- WP (space group P6$_3$/mmc): DFT-r2SCAN atomic volume 17.6 Å^3/atom [measured: WP (Pnma): volume 14.39 Å³/atom (diffraction)]
- K$_2$TlScCl$_6$ (space group P4/mmm): DFT-r2SCAN electronic density of states near the Fermi level (within about 0.2 eV) 0.152 states/eV per atom